First-principles data

MgCd3Se4 (space group P-43m) by HSE06 -> volume 28.3 Å3/atom
AsIn$_2$Sb (space group #129) by SevenNet-0 (machine-learned potential) -> volume 27.8 Å3/atom
AsCdGaS (space group #160) by PBEsol -> volume 23.6 Å3/atom
GaSiSr (space group #187) by PBEsol -> volume 23.2 Å3/atom
Ag$_4$BaCa$_3$F$_4$Se$_2$Te$_2$ (space group #107) by SevenNet-l3i5 (machine-learned potential) -> volume 21.4 Å3/atom
La3Al3TlSn2 (space group Cm) by SevenNet-0 (machine-learned potential) -> volume 27.5 Å3/atom
Al$_2$GaSe$_3$ (space group #12) by HSE06+D3 (remark: doubtful: the cell may not be fully relaxed) -> volume 25.0 Å3/atom
BaSbSe2F (space group P21/c) by SevenNet-0+D3(BJ) (machine-learned potential) -> volume 26.5 Å3/atom [observed: BaSbSe2F (P-1): volume 26.88 Å³/atom (293 K, diffraction)]
MoGaO3 (space group C2/c) by PBEsol (remark: not the ground state) -> volume 12.8 Å3/atom
Ni$_2$Ti$_3$W (space group #123) by PBEsol -> volume 14.0 Å3/atom
Sn2PbCd2S5 (space group C2/m) by HSE06 -> volume 23.5 Å3/atom
MgHfNi2 (space group P4/mmm) by r2SCAN -> volume 14.7 Å3/atom